Calculated properties

| compound | space group | case | experiment | theory | remark | result |
|---|---|---|---|---|---|---|
| AlSc6N7 | R-3, rhombohedral | substitutional phosphorus impurity at the nitrogen site (next to 6 Sc), on 1 of 14 sublattice sites | - | DFT (r2SCAN) | - | lattice parameter a 8.437 Å; c-axis length 7.830 Å; mean dopant-site bond length (CN = 6) 2.412 Å; relative change in volume per atom 4.711 % |
| tetragonal CeC2(110) slab | I4/mmm, tetragonal | 13.1 Å thick layer | - | MACE-MPA-0 (machine-learned potential) | - | surface energy γ 0.83 J m-2 |
| V2Ca3O8 | C2/m, monoclinic | - | - | DFT-PBEsol | - | me* 1.92 m_e |
| SnGaCu2La(100) slab | P4/nmm, tetragonal | 6.6 Å thick layer | - | DFT (r2SCAN) | - | avg. NN distance rNN 2.646 Å; slab thickness d between the centres of the outermost atoms 4.680 Å; shortest interatomic distance 2.430 Å |
| YGa3Al2 | P-3m1 | (10-10) surface, 11.7 Å film | - | HSE12 | - | work function 4.18 eV |
| Au6La(100) slab | C2/c, monoclinic | 7.7 Å thick layer | - | OFR2 | doubtful: it includes the strain energy of another functional's geometry | surface energy γ 1.02 J m-2 |
| InBi | Pmmn | (010) surface, 16.9 Å film | - | DFT-PBEsol | - | avg. NN distance rNN 3.152 Å; slab thickness d between the centres of the outermost atoms 14.54 Å; shortest interatomic distance 3.143 Å |
| Zn2AuMn(100) slab | I-4m2, tetragonal | 6.0 Å thick layer | - | vdW-DF2 | - | work function 4.10 eV |
| OsO2Cl2 | - | substitutional iodine impurity at the chlorine site in a sheet, on 1 of 8 sublattice sites | - | DFT-PBEsol | - | lattice parameter a 3.695 Å; thickness between the outermost atoms 4.998 Å; ⟨dNN⟩ at the dopant site 2.694 Å; relative change in area per atom 0.077 % |
| Ga8NiLa2 | Cmmm, orthorhombic | substitutional aluminum impurity at the gallium site (site 2 of 3), on 1 of 24 sublattice sites | - | DFT (r2SCAN) | doubtful: the cells may differ in a second way, such as a distortion that only some of them made, so their differences needn't come from the stated change | electronic density of states near the Fermi level (within about 0.4 eV) 0.417 states/eV per atom |
| Zr3HfS4Se4 | P3m1, trigonal | neutral missing sulfur atom (next to 1 Hf and 2 Zr), supercell of 36 atoms | - | DFT (LDA) | - | theoretical largest gap near EF 0.813 eV; theoretical occupied-unoccupied gap 0.000 eV |
| RuMg2H6(111) slab | Fm-3m, cubic | 15.2 Å thick layer | - | vdW-DF-C09 | doubtful: it includes the strain energy of another functional's geometry | surface energy γ 0.76 J m-2 |
| scheelite-type RuKO4(001) slab | - | 12.6 Å thick layer | - | PBEsol+DMFT | - | max. long-lived d moment (PM state) 0.553 Bohr magnetons; largest instantaneous d-shell magnetic moment 1.721 Bohr magnetons |
| SrCo2Ga2 | I4/mmm | (100) surface, 8.3 Å film | - | DFT (r2SCAN) | - | maximum spin magnetic moment on a single atom 1.677 Bohr magnetons |
| GaAg2GeTe4 | I-4, tetragonal | neutral missing gallium atom, vs. pure elements, 32 atoms/cell | - | r2SCAN+SOC | doubtful: it includes the strain energy of another functional's geometry | ΔEf 0.11 eV |
| beta-SrSi2 | - | - | a = 4.429, c = 13.842 Å (diffraction) | DFT (r2SCAN) | - | lattice parameter a 4.446 Å; c-axis length 13.82 Å |
| AlGa2Sb3 | Cc, monoclinic | substitutional phosphorus impurity at the antimony site (site 1 of 3), dopant: P, 5.56% | - | DD-r2SCANH | - | theoretical largest gap near EF 0.995 eV; theoretical occupied-unoccupied gap 0.995 eV |
| Ti5NaSe8 | C2/m, monoclinic | neutral missing selenium atom (site 4 of 4), vs. pure elements, 28 atoms/cell | - | DFT-PBEsol | - | ΔEf 2.92 eV |
| NiPtF2(11-20) slab | R-3m, rhombohedral | 8.4 Å thick layer | - | r2SCAN+rVV10 | - | surface energy γ 0.89 J m-2 |
| Ge2Si2C(010) slab | Cm, monoclinic | 5.4 Å thick layer | - | r2SCAN+rVV10 | - | electronic density of states near the Fermi level (within about 0.2 eV) 0.396 states/eV per atom |
| SnIn4 | C2/m, monoclinic | substitutional magnesium impurity at the tin site, on 1 of 6 sublattice sites | - | DFT-PBEsol | doubtful: the k-mesh, or the interpolation on it, may be too coarse | lattice parameter a 9.536 Å; unit-cell edge length b 8.877 Å; c-axis length 6.354 Å |
| GaCdSbSe | R3m, rhombohedral | - | - | hybrid DFT (HSE06) | - | me* 0.07 m_e |
| Mo9Ta2(100) slab | P-1, triclinic | 15.5 Å thick layer | - | DFT (r2SCAN) | - | work function 4.06 eV |
| Zn3Ca2(100) slab | Immm, orthorhombic | 8.8 Å thick layer | - | hybrid DFT (HSE06) | - | work function 3.08 eV |